Computed values

Crystal  Symmetry  Case  experiment  Method  Remark  Result
monoclinic Ti4ZrHf3Si8  No. 6  -  -  WC  doubtful: it includes the strain energy of another functional's geometry  formation energy from the elements -0.86 eV atom⁻¹
V3CdN  Pm-3m  on the lattice of Ni3CdN  -  PBEsol  -  electronic density of states near the Fermi level (within about 0.2 eV) 1.210 states/eV per atom
PtNi3GeSi3  Pm  +2.4% uniaxial strain along [010], other dimensions held  -  PBEsol  -  electronic density of states near the Fermi level (within about 0.2 eV) 0.307 states/eV per atom; E(ε) − E(0) 5.402 meV/atom; uniaxial stress σ (positive in tension) 5.596 GPa
Al3P2As  Imm2  -  -  PET-OMat-S (machine-learned potential)  without LO-TO splitting  highest optical phonon frequency at Γ 424 cm⁻¹
monoclinic Ni2Pd2GeSi3  No. 6  -  -  PBE  -  average volume per atom 14.1 Å³ per atom
trigonal AlBN2  No. 156  pressurized to 8 GPa  -  GW (G0W0@PBE)  -  calculated bandgap 5.54 eV
rhombohedral ordered Ga0.5In0.5N  No. 166  under biaxial strain of -1.2% in the (0001) plane  -  PET-MAD-S 1.6 (machine-learned potential)  -  E(ε) − E(0) 5.096 meV/atom; average in-plane normal stress (+ tensile, − compressive) -6.288 GPa
cubic PdFe  No. 221  -  -  PBE  not the ground state  formation energy from the elements 0.06 eV atom⁻¹
monoclinic VTaSe5  No. 6  -  -  PET-OMAD-S (machine-learned potential)  doubtful: it relaxed to a cell whose proportions differ from the given one's by over 8%  compression modulus 10 GPa
chalcopyrite ZnSiAs2  -  under biaxial strain of -3% in the (100) plane  -  PBEsol  doubtful  static dielectric constant κ 14.2
orthorhombic NiScNa2F7  No. 74  -  -  PBE+U  -  magnetic moment 0.00 μB/atom
orthorhombic Rh2Ni  No. 71  -  -  PBEsol  -  electronic density of states near the Fermi level (within about 0.2 eV) 1.680 states/eV per atom; average Fermi velocity 2.755 10⁵ m/s
zinc-blende BP  F-43m  -  bulk modulus 175 GPa (polycrystal, 298 K)  PET-OMAD-S+D3(BJ) (machine-learned potential)  -  compression modulus 166 GPa
tetragonal RuTiBa2O6  No. 123  -1.5% biaxial strain in (001), no Poisson relaxation  -  PBEsol  -  electronic density of states near the Fermi level (within about 0.2 eV) 0.364 states/eV per atom; spin polarization near EF 5.80 %; E(ε) − E(0) 8.711 meV/atom; average in-plane normal stress (+ tensile, − compressive) -7.238 GPa
hexagonal Al3Ta2Sc2  No. 191  -  -  PBEsol  -  formation energy from the elements -0.33 eV atom⁻¹
rock-salt SnTe  Fm-3m  +1% biaxial strain in the (001) plane  unstrained SnTe (Fm-3m): volume 31.45 Å³/atom (diffraction)  LAK  -  average volume per atom 35.6 Å³ per atom
Sn2Si3Ge5  R3m  -1.5% uniaxial strain along [1-100]  -  SevenNet-l3i5 (machine-learned potential)  -  E(ε) − E(0) 1.272 meV/atom; uniaxial stress σ (positive in tension) -1.106 GPa
tetragonal Zr2Hf5C7  No. 139  under biaxial strain of -2% in the (001) plane  -  PBEsol  -  unit-cell parameter a 3.205 Å; lattice parameter c 32.62 Å; ρ 11.49 g/cm^3; ⟨dNN⟩ 2.266 Å; minimum first-shell distance around C 2.266 Å; longest C bond length in the first coordination shell 2.344 Å
P-AuBr  -  -  -  PBE+D3  -  reciprocal of the direction-averaged inverse hole effective mass 0.745 m0
tetragonal Co2Cu2AsSb  No. 99  -  -  PBE  -  average volume per atom 14.6 Å³ per atom
hexagonal ordered Ge0.5Si0.5O2  No. 173  under biaxial strain of -0.5% in the (0001) plane  -  rigid-ion Morse (force field)  doubtful  E(ε) − E(0) 0.667 meV/atom; average in-plane normal stress (+ tensile, − compressive) -1.134 GPa
rhombohedral Sn3Si4Ge7  No. 160  -  -  PBE  -  calculated bandgap 0.00 eV
monoclinic CuInO  No. 12  -  -  PBE  -  formation energy from the elements -0.43 eV atom⁻¹
kesterite-type SnCu2MgS4  -  uniaxial strain ∥ [001]: +0.75%  -  PBEsol  -  electron effective mass m* 0.09 m0